Calculated properties

## orthorhombic Al4Co2Pt [Imm2, #44]
EAM (force field) results
remark: doubtful: it relaxed to a cell whose proportions differ from the given one's by over 8%
bulk modulus: 121 GPa

## orthorhombic Al3Ru4Ti [Cmmm, #65]
MACE-MPA-0 (machine-learned potential) results
bulk modulus: 198 GPa

## rhombohedral Al8Pt6Si [R-3, #148]
PET-MAD-S 1.6 (machine-learned potential) results
bulk modulus: 146 GPa

## Sc2RuCu [Fm-3m]
vdW-DF3-opt1 results
bulk modulus: 130 GPa

## tetragonal AgGaPdPt [P4mm, #99]
DFT-HSE06 results
bulk modulus: 149 GPa

## hexagonal Nb4Zn3 [P6/mmm, #191], lattice parameters set to Nb4Al3 values
DFT-PBEsol results
bulk modulus: 140 GPa

## Hf2Se3 [C2/m]
DFT-r2SCAN results
bulk modulus: 75 GPa

## PbRuO3 [P21/m]
DFT-PBEsol results
bulk modulus: 92 GPa
lab value: PbRuO3 (orthorhombic perovskite Pbnm, Pnma): bulk modulus 189.8 GPa (powder, 300 K, synchrotron XRD in diamond anvil cell)

## tetragonal As2CsMg4P [P4/mmm, #123]
DFT-PBEsol results
bulk modulus: 30 GPa

## hexagonal In6SrZn4 [P-6m2, #187]
DFT-r2SCAN results
bulk modulus: 49 GPa

## orthorhombic Co4Ge2Si2Zr3 [Immm, #71]
MACE-MPA-0 (machine-learned potential) results
bulk modulus: 185 GPa

## orthorhombic CdHgSeTe [Pmn2_1, #31]
Stillinger-Weber (force field) results
bulk modulus: 47 GPa

## rhombohedral Al3Nb2Zn [R-3m, #166]
DFT-HSE06 results
bulk modulus: 153 GPa

## tetragonal ordered Mg0.5Cd0.5Se [P4/mmm, #123]
HISS results
bulk modulus: 71 GPa

## tetragonal Au4Ga3La [P4/mmm, #123]
DFT-HSE06 results
bulk modulus: 96 GPa

## monoclinic CH4N2Te [P2_1/c, #14]
HSE06+D3(BJ) results
bulk modulus: 12 GPa

## tetragonal CrIr6V [P4/mmm, #123]
SevenNet-l3i5 (machine-learned potential) results
bulk modulus: 326 GPa

## orthorhombic Al4Cu2Ni [Cmmm, #65]
DFT-PBEsol results
bulk modulus: 131 GPa

## orthorhombic Fe2Pd6V [Fmmm, #69]
PET-OMat-S (machine-learned potential) results
bulk modulus: 150 GPa

## tetragonal Ag2InSc3 [P4/mmm, #123]
DFT-PBEsol results
bulk modulus: 86 GPa

## rhombohedral AsInPbSe [R3m, #160]
SevenNet-0 (machine-learned potential) results
remark: doubtful: the cell is unstable against strain in DFT
bulk modulus: 31 GPa

## tetragonal Ag2O4Sc [I4_1/a, #88]
SevenNet-l3i5 (machine-learned potential) results
bulk modulus: 135 GPa

## orthorhombic Ge2HgS4Sn [Cmmm, #65]
PET-MAD-S 1.6 (machine-learned potential) results
bulk modulus: 62 GPa

## cubic Cl6PbSi [Fm-3m, #225]
PET-MAD-S 1.6 (machine-learned potential) results
bulk modulus: 32 GPa